DFT results

MACE-MPA-0 (machine-learned potential) predicts that NiTiZr2 in P4mm has a formation energy from the elements of -0.17 eV/atom. MACE-MPA-0 (machine-learned potential) gives Cu2FePd6 in Fmmm a bulk modulus of 155 GPa. PET-OMAD-S (machine-learned potential) predicts that Al on the Sn site (AlSn) in Ge4Sn in C2/m (1 in 6) has a substitution energy of -0.09 eV. r²SCAN gives BFe3 in Pnma (remark: doubtful) an atomic volume of 9.9 Å^3/atom. BEEF-vdW predicts that neutral Zn on the As site (ZnAs) in AsCsZn in P63/mmc (24-atom cell) (remark: doubtful: the moment doesn't fit the electron count, so bands are partly filled on this k-mesh) has a total spin magnetic moment of the cell of 1.101 μ_B and a max. atomic spin moment m_s of 0.080 μ_B. GGA-PBEsol gives Ag3CuPt8 in P-4m2 (remark: doubtful: the cell and its end members may not have kept one structure) an alloy formation enthalpy from the Fd-3m parent compounds Pt2Ag and Pt2Cu of 2.309 meV/atom. r²SCAN predicts that fcc La in Fm-3m has a polycrystalline Poisson's ratio ν (Hill average) of 0.282, a polycrystalline longitudinal sound velocity of 2.488 km/s, a S-wave velocity of the polycrystalline material of 1.371 km/s and a Debye temperature derived from elastic moduli of 136.9 K. Experimentally, it has a Poisson's ratio of 0.28 (fcc, polycrystal, derived from measured elastic moduli) and a Debye temperature of 140 K (β, 0 K, calorimetric). Experimentally, La (P63/mmc) has a transverse speed of sound of 1.51 km/s. Experimentally, La (hexagonal, P63/mmc) has a longitudinal speed of sound of 2770 m/s, or 2.77 km/s (293 K). r²SCAN gives Ag4AlAu2Cu2 in Cm an atomic volume of 15.8 Å^3/atom. r2SCAN+D3(BJ) gives BaBi4Br2O6 in I4/mmm a lattice parameter a of 3.965 Å and a c-axis lattice parameter of 32.47 Å. HSE06 predicts that a neutral missing Ni atom (VNi) in CuNiRu in P3m1 (27-atom cell) has a density of states N(E) averaged over approximately E_F ± 0.4 eV of 0.750 states/eV per atom. HSE06 predicts that BaMgS2(100) in Pnma (3.6 Å film) has a CBM depth below vacuum of 2.06 eV. r²SCAN predicts that BeTe3Zn2(100) in Imm2 (8.4 Å film) has a calculated direct band gap of 2.513 eV. PBEsol+DMFT gives a neutral missing Li atom (VLi) in AsLiMnO5 in P-1 (32-atom cell) a largest persistent d-electron local moment in the paramagnet of 2.859 μ_B and a largest instantaneous d-shell magnetic moment of 3.081 μ_B. SCAN+rVV10 predicts that a neutral Ga interstitial in ScGa3Al2N6 in R3 (48-atom cell, from the pure elements) (remark: doubtful: it includes the strain energy of another functional's geometry) has a defect formation enthalpy ΔH_f of 7.54 eV. r²SCAN predicts that Tl3CdSb in P21/m has a density of states N(E) averaged over approximately E_F ± 0.4 eV of 0.422 states/eV per atom. r²SCAN predicts that N substituting for S in RbTlS in P3m1 (1 in 9) (remark: doubtful) has a substitution energy of 4.37 eV. r²SCAN gives Ge2HfNi2(100) in P4/nmm (7.5 Å film) a work function φ of 4.33 eV. GGA-PBEsol predicts that Co on the Ni site (CoNi) (site 2 of 5) in MoNbNi14 in P4/mmm (1 in 28) has a lattice parameter a of 5.019 Å, a c-axis lattice parameter of 7.001 Å, a doped-site bond distance d_avg, averaged over the 12 nearest neighbours of 2.468 Å and a volumetric strain based on volume per atom of 0.073 %. HSE06+BSE predicts that SbScO3 in R3m has a n at 589 nm including e–h interaction of 2.266. GGA-PBEsol gives NbTa3V3 in R-3 a formation energy from the elements of 0.04 eV/atom. r²SCAN gives a free-standing 2D crystal of Hf2Te6V in C2/m (1 layer) a net magnetization of 0.20 Bohr magnetons per atom. GGA-PBEsol predicts that neutral Sn on the Ge site (SnGe) (site 5 of 9) in Ge9Si2Sn3 in P1 (28-atom cell, from the pure elements) has a defect formation enthalpy ΔH_f of 0.19 eV. GW (G₀W₀@r2SCAN) gives SnGe5S3Te3 in P1 (remark: doubtful: the step to a band edge, which was taken from another method's bands, may not hold here) a calculated widest gap in the density of states around E_F of 0.302 eV and a calculated gap between the highest occupied and lowest unoccupied levels of 0.302 eV. WC predicts that Br4Cl2IrK2(110) in C2/m (11.5 Å film) has a work function φ of 5.85 eV. optB88-vdW gives a (11-20) film of LaYCu2Si2 (about 8 Å thick (on the ordered crystal's own axes), with Ag for the outermost Cu) a work function φ of 3.82 eV. LDA predicts that a free-standing 2D crystal of h-N3W2 (1 layer) has a work function φ of 7.37 eV. vdW-DF-C09 gives Ag5InSr(100) in I-4m2 (10.8 Å film) (remark: doubtful) a density of states N(E) averaged over approximately E_F ± 0.2 eV of 0.349 states/eV per atom. GGA-PBEsol gives Mo4Ta5V in P4/mmm a density of states N(E) averaged over approximately E_F ± 0.2 eV of 0.863 states/eV per atom, a Hill shear modulus of 79.81 GPa, an isotropic Young's modulus in the Voigt–Reuss–Hill (VRH) scheme of 215.2 GPa, a single-crystal elastic constant C11 of 388.7 GPa, a single-crystal elastic constant C12 of 145.0 GPa and a single-crystal elastic constant C13 of 170.5 GPa. GGA-PBEsol gives Co2Si in Pnma a lattice parameter a of 4.808 Å, a length of lattice vector b of 3.670 Å and a c-axis lattice parameter of 6.972 Å. Measurements on Co2Si (Pnma) find a = 4.906, b = 3.729, c = 7.09 Å (powder, Guinier X-ray diffraction, on the paper's own axes). HSE06 gives a neutral missing S atom (VS) in In2S4Te in I4/m (28-atom cell, from the pure elements) (remark: doubtful: it includes the strain energy of another functional's geometry) a defect formation enthalpy ΔH_f of 1.32 eV. r2SCAN+SOC gives GaPt4Sn in P4/mmm a density of states N(E) averaged over approximately E_F ± 0.2 eV of 0.343 states/eV per atom. HSE06 gives Rh on the Ir site (RhIr) in IrO4Rb3 in I4/mmm (1 in 4) a calculated gap between the highest occupied and lowest unoccupied levels of 1.103 eV, a total spin magnetic moment of the cell of 8 μ_B and a max. atomic spin moment m_s of 0.845 μ_B.